* reidite (ZrSiO4) (I41/a): r²SCAN atomic volume 9.9 Å^3/atom; vs experimental value: volume 9.81 Å³/atom (diffraction)
* ZrTaV₂Ge₂ (P4mm): r²SCAN atomic volume 15.9 Å^3/atom
* MoTiSiGe₃ (C2), (010) biaxial strain, ε = -2.25%: HSE atomic volume 14.5 Å^3/atom
* ordered Sc₀.₂In₀.₆Al₀.₂N (R3m), +1% strain applied along the [1-100] axis: SevenNet-l3i5 (machine-learned potential) atomic volume 14.8 Å^3/atom
* Al₅NP₃As (R3m): GGA-PBEsol atomic volume 18.8 Å^3/atom
* Pd₂Si (Fm-3m): GGA-PBEsol atomic volume 15.1 Å^3/atom; vs experimental value: Pd2Si (P-62m): volume 13.94 Å³/atom (diffraction)
* GdNi₄In (F-43m): r²SCAN atomic volume 14.4 Å^3/atom
* ordered InP₀.₄As₀.₆ (C2): GGA-PBEsol atomic volume 27.0 Å^3/atom